Simulation summary

With r2SCAN, we obtain for the (10-12) surface of GaNbTi in P6_3/mmc, no. 194 a WF of 4.23 eV.
With r²SCAN+rVV10, we obtain for MgYZn17 in R3m, no. 160 a crystallographic density Dx of 7.07 g cm⁻³, an energy above the convex hull of competing phases of 23 meV per atom, a cohesion energy of 1.98 eV/atom and a Fermi-level density of states of 0.22 per eV per atom.
With r2SCAN, we obtain for the (001) surface of Mo2Nb2Ta in I4/mmm, no. 139 (remark: on (001), nearest to Nb) an energy barrier for H2O dissociation from the molecularly adsorbed state (r²SCAN) of 0.20 eV and an energy of the H2O dissociation transition state with the r2SCAN functional of -0.533 eV.
Calculations on the (111) surface of realgar (As4S4) in P21/c with r²SCAN+rVV10 yield a surface energy of 0.17 J/m2.
With r2SCAN, we obtain for Mg2S4SeZn3 in I-4m2, no. 119 a donor level depth EC − ED (hydrogenic model) of 55.5 meV, a hydrogenic donor radius of 16.7 Å and an ε_static (point-charge screening) of 7.8.
With the study of doping limits (r²SCAN, against HSE06's band edges), we obtain for Mg2O4Si in Fd-3m, no. 227 an n-type doping limit below the conduction band minimum of 1.92 eV and a VBM-referenced Fermi energy at the hole-doping limit of 1.00 eV.
Calculations on a neutral zinc monovacancy in AsInTeZn in Pmn2_1, no. 31 (Zn-rich growth conditions) with r²SCAN+rVV10 yield a defect formation energy of 2.38 eV.
Calculations on Zn3MnFe8O16 in P-4m2 with r²SCAN+U yield a modulus of rigidity of 72 GPa and a Young's modulus of 192 GPa.
With r2SCAN, we obtain for C2NiY in Amm2, no. 38 a modulus of rigidity of 104 GPa and a Young's modulus of 259 GPa.
Calculations on HfO8Zr3 in P1, no. 1 with DD-r²SCANH with spin-orbit coupling yield a smallest vertical gap relative to the band gap Eg, both from DD-r2SCANH of 0.21 eV.
Calculations on the (110) surface of Ca4O19Ta6 in I23, no. 197 with r2SCAN yield a surface energy of 1.04 J/m2.
Calculations on the (230) surface of Ag2HgSe4Sn in Pmn2_1, no. 31 with PBEsol yield a surface energy of 0.23 J/m2.
Calculations on P4Ti7 in C2/m, no. 12 with r2SCAN yield a particle elongation (Gibbs–Wulff construction) of 1.04, a flatness of the minimum-surface-energy crystal shape of 1.06, an area fraction of the dominant facet family in the Wulff shape of 11 %, a Wulff-shape surface energy Σγ_hkl A_hkl/ΣA_hkl of 1.92 J/m2, an E_f of a 5 nm nanoparticle of -1.002 eV/atom and a degree of sphericity of the equilibrium crystal habit of 0.96.
Calculations on Be2PtRh in Fm-3m, no. 225 with r2SCAN yield an enthalpy of formation of -0.80 eV/atom.
With r2SCAN, we obtain for the (110) surface of B2 CoGa an E_ads(H) from r2SCAN of -0.38 eV, an E_ads(S) from r2SCAN of -1.46 eV and a r²SCAN adsorption energy difference ΔE_H* − ΔE_S* of 1.07 eV.
Calculations on InPt2Te3 in P-3m1, no. 164 with r²SCAN+rVV10 yield an enthalpy of formation of -0.49 eV/atom.
With r2SCAN, we obtain for an iron interstitial in Sn5Sr3 in Cmcm, no. 63 (remark: with the framework broken) a single-atom iron binding energy in the host of -1.94 eV.
Calculations on the (111) surface of In5Pb in Cmmm, no. 65 with r2SCAN (remark: perhaps lowered by a distortion) yield a surface energy of 0.35 J/m2.
Calculations on the (0001) surface of Cr2MnO8 in P-3, no. 147 with r²SCAN+rVV10 yield a surface energy of 0.16 J/m2.
With r2SCAN, we obtain for the (311) surface of CoIrBe2 in Fm-3m a surface energy of 2.64 J/m2.
Calculations on double perovskite FeMn2O6Re with r2SCAN yield a modulus of rigidity of 68 GPa and a Young's modulus of 181 GPa.
With r²SCAN+rVV10, we obtain for As4NbRb7 in Pmn2_1, no. 31 a calculated band gap of 1.32 eV. When it is measured, the band gap is 1.8 eV.
With r2SCAN, we obtain for Hf3GeC2 in P63/mmc an enthalpy of formation of -0.98 eV/atom.
Calculations on Ag8In7IrSe8Te8 in C2, no. 5 with HSE06 yield a calculated band gap of 0.69 eV.
With r²SCAN+U, scaled to measurement, we obtain for pyrite-type F2Mg an Eem(Mn²⁺) from r²SCAN+U of 2.11 eV.
Calculations on the (111) surface of CuPt2Ti in P4/mmm, no. 123 (sites: 1) with RPA, on RPBE's structures yield an adsorption energy of CO in the random phase approximation of -0.88 eV.
Calculations on inverse spinel Mg2TiO4 in Imma with HSE06 yield a calculated direct band gap of 4.40 eV.
Calculations on Fe2O6W in P4_2/mnm, no. 136 with HSE06 yield a calculated direct band gap of 3.28 eV and a calculated Eg^SOC of 3.20 eV.
Calculations on Cd2In6Mg3 in P-1, no. 2 with r²SCAN+rVV10 yield a magnetic moment of 0.00 μ_B/atom.
With an optimally tuned hybrid (PBE-based), we obtain for BaCdSiSe4 in Ama2 a tuned short-range exact-exchange mixing parameter of 36.5 % and a Wannier function spread (tuning orbital) of 2.72 Å².
With r2SCAN, we obtain for GeNi6Ti in Fm-3m, no. 225 a crystallographic density Dx of 8.77 g cm⁻³, an energy above the convex hull of competing phases of 47 meV per atom, a cohesion energy of 4.87 eV/atom and a Fermi-level density of states of 0.26 per eV per atom.
With r2SCAN, we obtain for calcite-type BGaO3 a calculated direct band gap of 5.03 eV.